Simulation summary

tetragonal LuNbO₄ (lutetium orthoniobate) (I4₁/amd, #141)
functional: r2SCAN
volume: 14.1 A^3/atom

monoclinic In₂AlGaO₆ (Cm, #8)
functional: SevenNet-l3i5 (machine-learned potential)
volume: 12.5 A^3/atom

orthorhombic CaMgTi₄O₈ (Amm2, #38)
functional: MACE-MPA-0 (machine-learned potential)
volume: 10.6 A^3/atom

monoclinic CoNi₃Si₂ (P2₁/m, #11)
functional: LDA
volume: 10.2 A^3/atom

orthorhombic Fe₃Co₃IrIn (Pmmm, #47)
functional: PBEsol
volume: 12.5 A^3/atom

Ge (P43212)
functional: MACE-MPA-0 (machine-learned potential)
volume: 22.0 A^3/atom
measured: volume 20.45 Å³/atom (diffraction)

rhombohedral GeSb₂Se₄ (R3m, #160)
functional: rev-vdW-DF2
volume: 26.0 A^3/atom

tetragonal Sr₂ZrTiO₆ (I4/m, #87)
functional: PBEsol
volume: 12.7 A^3/atom